First-principles data

HSE run on Ca2MgSi2O7 (P-421m) finished: bulk modulus in HSE06 = 93 GPa, shear modulus in HSE06 = 36 GPa, Young's modulus in HSE06 = 97 GPa; vs experiment: bulk modulus 93.5 GPa (powder, synchrotron X-ray diffraction)
r²SCAN run on Cu2SnTe3 (Imm2) finished: net moment = 0.0 μB/atom
r²SCAN run on KCr3S5 (C2/m), neutral Cr vacancy finished: change of the net moment by a vacancy = 3.99 μB
r2SCAN+rVV10 run on Al2SnO5 (C2/c, #15) finished: hole self-trapping energy = 0.84 eV, depth of the self-trapped hole's level = 2.26 eV
RPBE run on ordered Ta0.625Nb0.375 (P4/mmm, #123), slab: large finished: adsorption energy of F by RPBE = -1.688 eV
r²SCAN run on Sc16HfCo24Ir7 (C2/m) finished: volume = 15 Å³/atom
r²SCAN run on CaLaIn (P63/mmc), (11-20) surface finished: surface energy = 0.9 J/m2
r²SCAN run on orthorhombic perovskite calcium iridate finished: density = 8.16 g/cm³, energy above competing phases = 39 meV/atom, cohesive energy = 5.39 eV/atom, states at Fermi level = 0.32 per eV per atom
r²SCAN run on Sc9Ga3O2 (P-3m1, #164) finished: elongation of the equilibrium shape = 1.02, flatness of the equilibrium shape = 1, mean surface energy of the equilibrium shape = 1.32 J/m², formation energy of a 5 nm particle = -1.082 eV per atom, sphericity of the equilibrium shape = 0.96
RPBE run on NdCu9Sn4 (I4/mcm, #140), (001) surface finished: adsorption energy of O by RPBE = 0.059 eV, adsorption energy of OOH by RPBE = 2.40 eV, adsorption energy of O less that of OOH by RPBE = -2.34 eV
the study of adsorption in HSE06 (starting from r2SCAN's structures) run on Ta2NbAu2 (I4/mmm, #139), (001) surface finished: adsorption energy of H by HSE06 = -0.34 eV, adsorption energy of CH3 by HSE06 = 1.00 eV, adsorption energy of H less that of CH3 by HSE06 = -1.35 eV
r2SCAN+rVV10 run on CdHCl3 (P21/m, #11) finished: bulk modulus = 18 GPa
r²SCAN run on Ba7Sr8CuO16 (C2/m, #12), (111) surface finished: surface energy = 0.5 J/m2
r²SCAN run on Rh2Si (I4/mcm) finished: bulk modulus = 246 GPa
a hydrogen-like model (on r2SCAN+rVV10's band mass) run on MgHg2Cd2Se5 (I-4m2, #119), H at an interstitial site (H(i)) (remark: a hydrogen-like estimate) finished: defect's donor level by HSE06, below the conduction-band bottom = 0.01 eV, defect's deepest level by HSE06, from the nearer band edge = 0.01 eV
r²SCAN run on AgPdO2 (Pmmm, #47) finished: net moment = 0.0 μB/atom
r2SCAN+rVV10 run on Li2CdGeO4 (Pmn21) finished: bulk modulus = 86 GPa
r²SCAN run on Hf2ZnN (Cmcm, #63), (130) surface finished: surface energy = 1.9 J/m2
r²SCAN run on β-DyAl3 finished: density = 5.31 g/cm³, energy above competing phases = 8 meV/atom, states at Fermi level = 0.27 per eV per atom; vs experiment: DyAl3 (phase not stated): density 5.267 g/cm³ (X-ray density)
HSE run on LuGa(BO3)2 (R-3) finished: theoretical least direct gap = 7.07 eV
r2SCAN+rVV10 run on Ti2Pd2Pt (Cmcm, #63), (110) surface finished: work function = 4.0 eV
r²SCAN run on Sc2Zn3Ge (Pmc21) finished: net moment = 0.0 μB/atom
a hydrogen-like model (on r2SCAN+rVV10's band mass) run on diindium pentatelluride(I) (Cc, #9), Al at an interstitial site (Al(i)) (remark: a hydrogen-like estimate) finished: defect's donor level, below the conduction-band bottom = 0.01 eV
r²SCAN run on YCo2Si2 (I4/mmm) finished: net moment = 0.0 μB/atom